Formula & Symmetry & System & experiment & Functional & Average volume per atom [Å3/atom] \\
\hline
calcium strontium titanium oxide CaSrTi$_2$O$_6$ & #25 & -1.5% (001) biaxial strain & - & PET-OMat-S (machine-learned potential) & 12.6 \\
intermetallic Na$_2$Pt & #194 & - & - & DFT-PBE & 21.6 \\
cadmium zinc sulfide CdZnS$_2$ & #115 & -1.5% (001) biaxial strain & - & PET-MAD-S 1.6 (machine-learned potential) & 22.1 \\
Pb$_2$ZrTiO$_6$ (lead zirconate titanate 50/50) & #99 & - & - & DFT-r2SCAN & 13.6 \\
chromium gallium aluminum carbide Cr$_4$GaAlC$_2$ & #187 & +0.5% (0001) biaxial strain & - & DFT-PBE & 11.2 \\
InB$_7$N$_8$ & #44 & - & - & PBE+D3(BJ) & 10.3 \\
cubic potassium cadmium trifluoride & #221 & - & KCdF3 (Pnma): volume 16.13 Å³/atom (diffraction) & DFT-PBEsol & 17.0 \\
Sn3SiGe4 & P-43m & +2.4% biaxial strain in the (001) plane & - & MACE-MPA-0 (machine-learned potential) & 27.4 \\
silver indium antimonide AgInSb$_2$ & #12 & - & - & PET-OMAD-S (machine-learned potential) & 24.1 \\
AlB$_3$N$_4$ & #44 & pressurized to 6 GPa & - & PET-OMat-S+D3(BJ) (machine-learned potential) & 9.1 \\
4H-elemental silicon & - & +2% (11-20) biaxial strain & unstrained Si (Fd-3m): volume 20.02 Å³/atom (298 K, diffraction) & GFN1-xTB (tight binding) & 22.6 \\
PbSi$_5$Ge$_4$C$_2$ & #8 & +1% (001) biaxial strain & - & DFT-PBEsol & 18.8 \\
cubic indium(III) phosphide & #216 & - & volume 25.03 Å³/atom (diffraction) & PBE+D3 & 26.4 \\
cubic perovskite cesium strontium trifluoride & - & - & - & PET-MAD-S 1.6 (machine-learned potential) & 21.6 \\
WC-type molybdenum mononitride & #187 & - & MoN (P63mc): volume 10.01 Å³/atom (diffraction) & DFT-PBEsol & 9.9 \\
barium titanium tantalum oxide Ba$_2$TiTaO$_6$ & #123 & - & - & DFT-r2SCAN & 13.3 \\
Te (tellurium) & #65 & - & Te (P3221): volume 33.77 Å³/atom (diffraction) & PBE+D3(BJ) & 31.2 \\
intermetallic TaMo$_7$ & #12 & - & - & DFT-PBE & 16.1 \\
CuPt-ordered Ga2PAs & R3m & - & - & DFT-PBEsol & 21.3 \\
delta-NbNi$_3$ & - & +2.4% (010) biaxial strain & unstrained NbNi3 (Pmmn): volume 12.44 Å³/atom (diffraction) & vdW-DF-cx & 12.4 \\
Sn$_4$S$_2$SeTe & #47 & - & - & DFT-PBEsol & 26.2 \\
La2YAl3O9 & Cmmm & +1.6% biaxial strain in the (001) plane & - & DFT-PBE & 11.1 \\
strontium hafnium zirconium oxide Sr$_2$HfZrO$_6$ & #38 & - & - & SevenNet-0 (machine-learned potential) & 14.5 \\
intermetallic Ni$_3$Ag$_3$In$_2$ & #160 & pressurized to 3 GPa & - & DFT-r2SCAN & 15.1 \\